At the HSE level, a CdSn₄Te₅(100) slab (space group I4/m) (14.8 Å thick) (remark: doubtful) shows a calculated lowest direct band-gap energy E_dir of 0.831 eV.

At the BEEF-vdW level, hexagonal lutetium(III) hydride shows a formation energy per atom of -0.52 eV atom⁻¹.

At the r²SCAN level, GaGeO3 (space group P-31m) shows a CBM effective mass of 0.29 m0.

At the GGA-PBEsol level, a Sr₂AuN(11-20) slab (space group R3m) (3.8 Å thick) shows an E_vac − E_CBM of 2.00 eV.

According to r2SCAN+SOC, P at the S position in Y₈CTe₃S₃ (space group R-3m) (1 of 6 replaced) has a density of states within about 0.4 eV of the Fermi energy of 0.447 states/eV per atom.

At the r²SCAN level, LaY₅AsP₅ (space group P1) shows an average distance from P to its 6 nearest neighbors of 2.881 Å.

According to GGA-PBEsol, a Sr₂MgSn(110) slab (space group Fm-3m) (8.5 Å thick) (remark: doubtful) has a WF of 3.18 eV.

According to WC, bcc vanadium metal has a V/N of 13.1 A^3/atom. In the lab, V (Im-3m) shows a volume of 13.88 Å³/atom (diffraction).

According to HSE, a Li₃Ba₂TaN₄(001) slab (space group C2/c) (14.4 Å thick) has an average nearest-neighbor distance of 2.105 Å, a film thickness (nucleus to nucleus) of 13.16 Å and a minimum atomic pair distance r_min of 1.853 Å.

According to PET-OMat-S (machine-learned potential), Br at the I position (site 1 of 2) in Y₇RuI₁₂ (space group R-3) (1 of 24 replaced) has a ΔE_sub of -0.57 eV.

At the HISS level, a V₄WIr₅(110) slab (space group P4/mmm) (5.8 Å thick) (remark: doubtful: it includes the strain energy of another functional's geometry) shows a surface formation energy of 3.63 J m⁻².

According to GGA-PBEsol, a neutral Rh antisite on the As site in Rh₂Ni₂AsP (space group P4mm) (24-atom host supercell, chemical potentials taken from the elemental phases) has a formation enthalpy of 3.82 eV.

According to HSE, the (010) surface of CuCdAlTe3 (space group Cm) (6.5 Å film) has an average nearest-neighbor distance of 2.598 Å, a film thickness (nucleus to nucleus) of 4.912 Å and a minimum atomic pair distance r_min of 2.526 Å.

At the HSEsol level, an atomically thin sheet of InSbO₃ (space group R-3) (1L) shows an E_vac − E_CBM of 1.88 eV.

At the HSE level, La3Co3Bi (space group P63/m) shows a calculated band-gap energy of 0.00 eV.

According to PBEsol+SOC, NdRhSi3 (space group I4mm) has a magnetic moment per atom of 0.65 μB per atom.

According to r²SCAN, CsCa₂O₆I (space group R3) has a calculated band-gap energy of 3.25 eV.

At the PET-OMAD-S (machine-learned potential) level, Ta substituting for Ti in TiV2 (space group Fd-3m) (1 in 8) shows a ΔE_sub of -0.37 eV.

According to MACE-MPA-0 (machine-learned potential), a neutral vacant La site in LaScPd₂ (space group P4/mmm) (32-atom host supercell, chemical potentials taken from the elemental phases) has a formation enthalpy of 0.93 eV.

At the r²SCAN level, an atomically thin sheet of ordered AuBr₀.₅I₀.₅ (space group P4₂cm) (2 ML) shows a directional harmonic mean hole mass ⟨1/mh*⟩⁻¹ of 0.421 m0.

According to LAK, the (010) surface of Ca2PF (space group Pmmn) (6.4 Å film) has a calculated band-gap energy of 0.00 eV.

At the DFT-LDA level, SrCu₂O₃ (space group P2/m) shows a density of states within about 0.4 eV of the Fermi energy of 0.297 states/eV per atom.

At the HSE level, a (110)-cut slab of ordered Zr₀.₅Ti₀.₅Pd (~13 Å thick, indexed on the ordered crystal's axes, outermost Pd replaced by Ni) shows a WF of 3.60 eV.

According to GGA-PBEsol, a sheet of SnPt2O6 (space group C2/m) (1 layer) (remark: doubtful: it includes the strain energy of another functional's geometry) has a formation energy per atom of -0.81 eV atom⁻¹.